Computed values

1. In2SeS in Pmn21: optB86b-vdW orientationally averaged effective hole mass (harmonic average) 0.307 m_0
2. CuNi3, (111) film, about 8 Å thick, with Co for the outermost Cu: PBEsol calculated bandgap 0.00 eV
3. indium(II) sulfide in No. 12, nanosheet, N = 3 layers: PBE+D3(BJ) energy of cleavage 0.58 J m⁻²
4. GeMg4N8Si2Sn in No. 1: SevenNet-0 (machine-learned potential) heat of formation -0.84 eV/atom
5. cobalt metal in No. 225: r2SCAN DOS within ~0.4 eV of E_F 0.737 states/eV per atom, spin polarization around the Fermi energy -64.75 %, largest local spin magnetic moment μ_spin 1.969 Bohr magnetons; vs experiment: Co (cubic close-packed (fcc), nanocrystalline, Fm-3m): ordered moment = 1.8 μB (film, 21.6 nm, for Co, 300 K, SQUID magnetometry)
6. Co5O8 in F-43m, Cu substituting for Co (4-fold site), 1 in 10: LDA total spin moment m_s of the cell 7.236 Bohr magnetons, largest local spin magnetic moment μ_spin 2.474 Bohr magnetons
7. CsCuO in Cmcm, (100) surface, 8.9 Å film: PBEsol IP 2.40 eV
8. PtSSi(001) surface in No. 198, film thickness 11.7 Å: PBE CBM depth below vacuum 4.92 eV
9. Pb3C2Ge in C2221: PBE DOS within ~0.4 eV of E_F 0.174 states/eV per atom
10. lonsdaleite (C) in P63/mmc, Ga substituting for C, 1 in 72: r2SCAN (remark: doubtful: the moment doesn't fit the electron count, so bands are partly filled on this k-mesh) calculated widest gap in the density of states around E_F 2.837 eV, calculated energy separation between the highest filled and lowest empty states 0.000 eV; vs experiment: undoped C (diamond, Fd-3m): band gap = 5.48 eV (0 K)
11. InGaN2 in Cm: PBEsol calculated widest gap in the density of states around E_F 0.400 eV, calculated energy separation between the highest filled and lowest empty states 0.400 eV; vs experiment: In0.5Ga0.5N (alloy, wurtzite, P63mc): band gap = 1.75 eV (film, 295 K, optical absorption)
12. AgCuNiSn, (110)-cut slab, roughly 9 Å in thickness, outermost Sn sites occupied by Au: PBEsol calculated bandgap 0.00 eV
13. MgO8Sc4Zn in No. 216: SevenNet-l3i5 (machine-learned potential) heat of formation -3.09 eV/atom
14. monoclinic C5Nb6(110) surface, film thickness 4.5 Å: PBE average nearest-neighbor distance 2.075 Å, extent of the slab's atomic coordinates along the surface normal 3.468 Å, shortest nearest-neighbor distance 2.027 Å
15. wurtzite tin monocarbide(11-20) surface, 3.5 Å slab, dangling bonds saturated with H: PBEsol surface formation energy with respect to the bulk and H2 molecules -0.325 J m⁻²
16. SnGe3S2Se2 in Pm: optB88-vdW orientationally averaged effective hole mass (harmonic average) 0.572 m_0
17. beta-Sn3N4 in P63/m, neutral Li interstitial, 28-atom cell: PBE maximum host-atom displacement 0.584 Å
18. GeO4Ti(001) surface in No. 14, film thickness 7.4 Å: optB88-vdW CBM depth below vacuum 4.93 eV
19. AlGa2NP2 in No. 8: PET-MAD-S 1.6 (machine-learned potential) V/N 16.8 Å^3/atom
20. InGaZnO4 in R3m, (11-20) surface, 4.9 Å film: vdW-DF-cx IP 5.74 eV
21. Cu2Al5 in P-1, Ga substituting for Al (next to 8 Al and 4 Cu), 1 in 25: WC DOS within ~0.4 eV of E_F 0.318 states/eV per atom
22. B11 AgZr(001) surface in No. 129, film thickness 19.6 Å: PBEsol work function φ 4.05 eV
23. Co3Fe(110) surface in No. 123, film thickness 5.3 Å: CHGNet 0.3.0 (machine-learned potential) E_surf 1.64 J m⁻²
24. MoNb(010) surface in No. 65, film thickness 11.5 Å: PBE work function φ 4.48 eV
25. Ga2InP3 in No. 8: PBEsol lattice parameter along the a axis 6.840 Å, b 11.83 Å, lattice parameter c 3.939 Å
26. In4Sb3P in P-43m: PET-OMat-S+D3(BJ) (machine-learned potential) V/N 32.6 Å^3/atom
27. Pb3SSeTe in P3m1, (11-20) surface, 8.9 Å film: HSE06@PBE calculated bandgap 1.73 eV
28. Li2MgTl in Fm-3m, (110) surface, 9.4 Å film: PBEsol DOS within ~0.2 eV of E_F 0.417 states/eV per atom
29. GaAl3O6 in R3: PBEsol+D3 calculated widest gap in the density of states around E_F 4.743 eV, calculated energy separation between the highest filled and lowest empty states 4.743 eV; vs experiment: GaAl3O6 (alloy, R-3c): band gap = 7.88 eV (film, XPS energy-loss onset)
30. Ti8Mn4Be3Os in Pm-3m: PBEsol (remark: doubtful: it includes the strain energy of another functional's geometry) mixing energy relative to Ti2MnOs and Ti2MnBe in the Fm-3m structure 12.92 meV atom⁻¹
31. AsIn3P2 in No. 156: PBEsol calculated energy separation between the highest filled and lowest empty states 0.148 eV
32. CdPbTi2 in No. 139, neutral point defect Va_Pb, periodic cell with 32 atoms: PBE DOS within ~0.4 eV of E_F 1.048 states/eV per atom